Computed values

Task: estimate the GGA-PBEsol result for a (100)-oriented RuCoNiCu surface (No. 119) (5.3 Å film).
Answer: γ$_{surf}$ 2.75 J m⁻²

Task: estimate the DFT-LDA result for the (11-20) surface of SnSiGe2 (P3m1) (8.2 Å film, hydrogen-capped).
Answer: CBM depth below vacuum 3.59 eV

Experiment gives Mg0.5Zn0.5O (alloy) a band gap of 4.5 eV (film).
Q: What does GGA-PBE give for MgZnO$_2$ (No. 65)?
A: The computed energy band gap is 2.15 eV.

Q: What does PET-OMAD-S (machine-learned potential) give for a (110)-oriented Zr$_5$Te$_4$ surface (No. 87) (7.6 Å film)?
A: The γ$_{surf}$ is 0.58 J m⁻².

Q: What does DFT-LDA give for AgPb (No. 221)?
A: The V/N is 22.3 Å³/atom.

Task: estimate the PW91 result for a neutral Ge vacancy (next to 4 Ge) in GeSi2 (P3m1) (48-atom cell).
Answer: computed HOMO-LUMO gap 0.000 eV

Task: estimate the GGA-PBE result for a free-standing 2D crystal of LaOBiSeS.
Answer: E$_f$ -1.76 eV/atom

Q: What does GGA-PBE give for a (110)-oriented YScInN$_3$ surface (No. 107) (7.1 Å film)?
A: The CBM depth below vacuum is 2.96 eV.

Experiment gives GaSe (R3m) a band gap of 3.5 eV (film, doped, 1 layer, 77 K, Scanning tunnelling spectroscopy).
Q: What does DFT-LDA give for a sheet of gamma-GaSe (R3m) (3 layers)?
A: The computed energy band gap is 1.04 eV.

Task: estimate the GGA-PBE result for Hf$_5$Te$_4$ (No. 87).
Answer: V/N 24.3 Å³/atom

Q: What does PET-MAD-S 1.6 (machine-learned potential) give for a (11$\bar{2}$0)-oriented AlCu surface (No. 187) (8.3 Å film)?
A: The γ$_{surf}$ is 1.33 J m⁻².

Task: estimate the GGA-PBE result for the (001) face of MgSiO$_3$ (magnesium metasilicate) (No. 12) (16.7 Å film).
Answer: average nearest-neighbour interatomic distance 1.705 Å, slab thickness between the outermost nuclei 15.51 Å and smallest interatomic separation 1.594 Å

Q: What does GGA-PBE give for the (0001) surface of 4H-Au (P63/mmc) (7.2 Å film) (remark: doubtful)?
A: The density of states N(E) averaged over approximately E$_F$ ± 0.2 eV is 0.318 states/eV per atom.

Task: estimate the PET-OMat-S (machine-learned potential) result for BVS4 (I-4) (remark: without LO-TO splitting).
Answer: top zone-centre optical mode 565 cm^-1

Task: estimate the GGA-PBE result for a (10$\bar{1}$0)-oriented InGaBiI surface (No. 186) (13.2 Å film).
Answer: IP 4.81 eV

Task: estimate the GGA-PBE result for a (11$\bar{2}$0)-oriented PbSnSeTe surface (No. 160) (8.7 Å film).
Answer: computed energy band gap 0.77 eV

Task: estimate the r²SCAN result for a (110) film of CoTi (about 8 Å thick, with Zr for the outermost Ti).
Answer: density of states N(E) averaged over approximately E$_F$ ± 0.2 eV 0.665 states/eV per atom

Experimentally, Si0.5Ge0.5 (alloy, amorphous) has an optical gap of 1.43 eV (film, hydrogenated a-Si,Ge:H, about 50 at.% Ge, magnetron sputtered, Tauc plot).
Q: What does PBE0@PBE give for the (010) surface of SiGe (Ama2) (22.2 Å film, hydrogen-capped)?
A: The computed energy band gap is 1.89 eV.

Q: What does GGA-PBE give for neutral Al$_{In}$ in InAl$_3$N$_4$ (No. 156) (32-atom cell)?
A: The average displacement of first-nearest-neighbor atoms away from the defect site is -0.192 Å and the maximum host-atom displacement is 0.244 Å.

Q: What does PET-OMAD-S (machine-learned potential) give for AlGa3Sb4 (P-43m)?
A: The arithmetic mean of the Voigt and Reuss shear moduli is 27.00 GPa, the aggregate Young's modulus Y (VRH) is 68.28 GPa, the enthalpy of mixing ΔH$_{mix}$ from the F$\bar{4}$3m end members GaSb and AlSb is 2.857 meV atom⁻¹, the ν$_{VRH}$ is 0.265, the Vickers hardness (empirical model) is 4.076 GPa and the v$_L$ (polycrystal) is 4.014 km/s.

Task: estimate the GGA-PBE result for a slab cut parallel to the (001) plane of HfC (hafnium(IV) carbide) (about 12 Å thick, with Nb for the outermost Hf).
Answer: density of states N(E) averaged over approximately E$_F$ ± 0.2 eV 0.168 states/eV per atom

Q: What does GGA-PBEsol give for Ni$_2$GeSi (No. 31)?
A: The density of states N(E) averaged over approximately E$_F$ ± 0.2 eV is 0.277 states/eV per atom.

Q: What does RPBE give for delta-hafnium(III) nitride?
A: The density of states N(E) averaged over approximately E$_F$ ± 0.4 eV is 0.310 states/eV per atom.

Q: What does MACE-MPA-0 (machine-learned potential) give for RuSi$_2$ (No. 225)?
A: The ω$_{max}$(Γ) of the simulation cell is 330.4 cm^-1.

Q: What does PW91 give for La substituting for Y in Be2YTaSi2 (P-3m1) (1 in 4) (remark: doubtful: it includes the strain energy of another functional's geometry)?
A: The substitutional energy is 0.67 eV.

Q: What does GGA-PBE give for a (010)-oriented TaW surface (No. 65) (11.4 Å film)?
A: The work function is 4.79 eV.

Task: estimate the DFT-LDA result for Al$_2$AsP (No. 11) (remark: doubtful).
Answer: effective mass of electrons 0.18 m_e

Q: What does SevenNet-0+D3(BJ) (machine-learned potential) give for neutral V$_{Ge}$ in chalcopyrite zinc germanium diarsenide (32-atom cell, from the pure elements)?
A: The ΔE$_f$ is 1.84 eV.

Task: estimate the WC result for a slab cut parallel to the (001) plane of Rb$_2$CaH$_4$ (about 15 Å thick).
Answer: computed energy band gap 3.05 eV

Task: estimate the PET-OMat-S (machine-learned potential) result for neutral Fe$_{Co}$ in Co$_3$NiFe$_8$ (No. 221) (24-atom cell, from the pure elements).
Answer: ΔE$_f$ 0.55 eV

Task: estimate the PBE+D3(BJ) result for a free-standing 2D crystal of Sn$_3$SSe$_5$ (No. 146) (2 layers).
Answer: cleaving energy 0.36 J m⁻²

Task: estimate the GGA-PBE result for neutral V$_{B}$ in MnB$_2$ (manganese diboride) (No. 191) (24-atom cell).
Answer: density of states N(E) averaged over approximately E$_F$ ± 0.4 eV 0.327 states/eV per atom, total magnetic moment per cell 0.001 μB and maximum local spin moment 2.121 μB